{"compound": "Hf5NbCo4", "space_group": "P4/mmm", "method": "PET-OMat-S (machine-learned potential)", "K0 [GPa]": 145}
{"compound": "rhombohedral InSc₂SbO₆", "space_group": "R3, rhombohedral", "method": "AM05", "calculated minimum vertical band gap [eV]": 2.080}
{"compound": "ZrMnPt2", "space_group": "Pmmm", "system": "-0.5% biaxial strain in the (001) plane", "method": "DFT (r2SCAN)", "remark": "not the ground state", "near-Fermi-level density of states (DOS, window half-width ≈ 0.4 eV) [states/eV per atom]": 0.726, "maximum local spin moment [Bohr magnetons]": 3.437}
{"compound": "Mo2Ta2S3Te5", "space_group": "P3m1", "method": "hybrid DFT (HSE06)", "near-Fermi-level density of states (DOS, window half-width ≈ 0.4 eV) [states/eV per atom]": 0.233, "spin polarization ratio near the Fermi energy [%]": -7.99, "maximum local spin moment [Bohr magnetons]": 0.430}
{"compound": "rhombohedral In₂B₃P₂Sb₃", "space_group": "R3m, rhombohedral", "method": "hybrid DFT (HSE06)", "calculated band gap Eg [eV]": 0.00}
{"compound": "trigonal RhC₆N₆H₃", "space_group": "P3̄1m, trigonal", "system": "biaxially strained by -2.4% in the (0001) plane", "method": "GLLB-SC", "remark": "doubtful", "directional harmonic mean hole mass ⟨1/mh*⟩⁻¹ [m_e]": 3.028}
{"compound": "AlB2N2P", "space_group": "Imm2", "method": "DFT (r2SCAN)", "near-Fermi-level density of states (DOS, window half-width ≈ 0.2 eV) [states/eV per atom]": 0.117}
{"compound": "tetragonal Ti-Ni-Al compound TiNi₄Al₅", "space_group": "P4/mmm, tetragonal", "method": "TPSS", "E_form [eV/atom]": -0.62}
{"compound": "tetragonal calcium carbide (CaC₂)", "space_group": "I4/mmm, tetragonal", "expt.": "CaC2 (P-1): volume = 16.32 Å³/atom (diffraction)", "method": "DFT (PBEsol)", "V/N [Å3/atom]": 15.5}
{"compound": "monoclinic La-Ru-Al compound La₃Ru₂Al₃", "space_group": "C2/m, monoclinic", "method": "r2SCAN+D3(BJ)", "near-Fermi-level density of states (DOS, window half-width ≈ 0.2 eV) [states/eV per atom]": 0.521}
{"compound": "orthorhombic W-Mo compound WMo₁₁", "space_group": "Immm, orthorhombic", "system": "strained +5.4% in shear between [001] and [010]", "method": "DFT (r2SCAN)", "near-Fermi-level density of states (DOS, window half-width ≈ 0.4 eV) [states/eV per atom]": 0.588, "strain energy per atom [meV atom⁻¹]": 16.32, "stress in shear [GPa]": 6.116}
{"compound": "rhombohedral lead bismuth hafnium oxide (PbBi₂HfO₆)", "space_group": "R3, rhombohedral", "method": "HSE06+BSE", "reflectivity R(λ = 589 nm) [%]": 20.73, "index of refraction n for 589 nm light": 2.672}
{"compound": "tetragonal calcium tungsten oxide (CaWO₄)", "space_group": "I4₁/a, tetragonal", "system": "strained +6.75% in shear between [110] and [001]", "method": "DFT (PBEsol)", "calculated band gap Eg [eV]": 3.97}
{"compound": "trigonal barium magnesium tantalum selenide (Ba₃MgTa₂Se₉)", "space_group": "P3̄m1, trigonal", "method": "DFT (PBEsol)", "E_form [eV/atom]": -1.25}
{"compound": "MnTe", "space_group": "I4/m", "system": "on the lattice of NiTe", "expt.": "unstrained MnTe (NiAs type, P63/mmc): ordered moment = 5 μB (for Mn)", "method": "hybrid DFT (HSE06)", "maximum local spin moment [Bohr magnetons]": 4.184}
{"compound": "orthorhombic strontium hafnium sulfide (Sr₂HfS₄)", "space_group": "Pbam, orthorhombic", "method": "DFT (PBEsol)", "electron effective mass [m_e]": 0.52}